Calculated properties

With DFT-PBEsol, we obtain for La3 N1 Sc1 in Pm-3m an average volume per atom of 26.3 A^3/atom. Calculations on rock-salt ScN in Fm-3m (+2.25% biaxial strain in the (001) plane) with WC yield an average volume per atom of 11.6 A^3/atom. In experiments on unstrained ScN (Fm-3m), the volume is 10.94 Å³/atom (diffraction). With DFT-PBEsol, we obtain for C1 N1 Nb1 Zr1 in P3m1 a formation energy from the elements of -1.16 eV atom⁻¹. Calculations on rock-salt RbI in Fm-3m with rev-vdW-DF2 yield a conduction-band effective mass of 0.31 m_0. Measurements on it find an electron mass of 0.72 m_e (polaron mass, cyclotron resonance).